DFT results

monoclinic Ca5Fe6O14 [Cm, No. 8] was studied in r²SCAN, where its cell volume per atom equals 13.8 Å³ per atom. monoclinic TiGeNbTe4 [Cm, No. 8] was studied in r2SCAN+rVV10, where its cell volume per atom equals 25.7 Å³ per atom. rhombohedral Fe4N [R-3m, No. 166] was studied in r²SCAN, where its cell volume per atom equals 10.9 Å³ per atom. Measurements on Fe4N (P-43m) find a volume of 10.89 Å³/atom (diffraction). LaPO4 [I41/a] was studied in r²SCAN, where its cell volume per atom equals 12.4 Å³ per atom. In the lab, LaPO4 (P21/c) shows a volume of 12.74 Å³/atom (diffraction). rhombohedral ZnAl2SnO6 [R3, No. 146] was studied in r2SCAN+rVV10, where its cell volume per atom equals 9.8 Å³ per atom. Within r²SCAN, orthorhombic NiAuB [Pmmm, No. 47] is found to have a cell volume per atom of 11.2 Å³ per atom. Within r²SCAN, cubic Zn4Ge5As6Te [F-43m, No. 216] is found to have a cell volume per atom of 23.3 Å³ per atom. Within r²SCAN, La3Rh4Zn4 [Immm] is found to have a cell volume per atom of 19.5 Å³ per atom. Within r2SCAN+rVV10, tetragonal ScAlP [P4/nmm, No. 129] is found to have a cell volume per atom of 17.9 Å³ per atom. orthorhombic Ag2NbO3 [Pmma, No. 51] was studied in r²SCAN, where its cell volume per atom equals 14.5 Å³ per atom. Within r²SCAN, LiAg2VO4 [Pmn21] is found to have a cell volume per atom of 13.2 Å³ per atom. Within r2SCAN+rVV10, triclinic BiSnCl5 [P-1, No. 2] is found to have a cell volume per atom of 26.1 Å³ per atom. Within r2SCAN+rVV10, Tl2MgSnTe4 [I-42m] is found to have a cell volume per atom of 32.7 Å³ per atom. Within r²SCAN, monoclinic Be4SiN4 [Cm, No. 8] is found to have a cell volume per atom of 7.5 Å³ per atom. Within r2SCAN+rVV10, FeSnSe3 [P-1] is found to have a cell volume per atom of 23.2 Å³ per atom. Within r2SCAN+rVV10, ScInHfS5 [P-1] is found to have a cell volume per atom of 23.0 Å³ per atom. tetragonal Sc2InO2 [I4/mmm, No. 139] was studied in r²SCAN, where its cell volume per atom equals 17.5 Å³ per atom. Within r²SCAN, triclinic BaCrHfO6 [P-1, No. 2] (treated as non-magnetic) is found to have a cell volume per atom of 14.4 Å³ per atom. tetragonal Mn2Ni4Al3 [I4/mmm, No. 139] was studied in r²SCAN, where its cell volume per atom equals 12.2 Å³ per atom. monoclinic SiNBr [P21/c, No. 14] was studied in rev-vdW-DF2, where its cell volume per atom equals 20.5 Å³ per atom. tetragonal Cr(BF4)2 [P42/m, No. 84] was studied in r2SCAN+U+rVV10, where its cell volume per atom equals 11.7 Å³ per atom. rhombohedral ScMgNi5 [R-3m, No. 166] was studied in r²SCAN, where its cell volume per atom equals 12.8 Å³ per atom. Within r²SCAN, orthorhombic Ag2InAlO4 [Pbcm, No. 57] is found to have a cell volume per atom of 12.8 Å³ per atom. Within r2SCAN+U+rVV10, monoclinic BiCoMn2O6 [Pc, No. 7] is found to have a cell volume per atom of 10.7 Å³ per atom.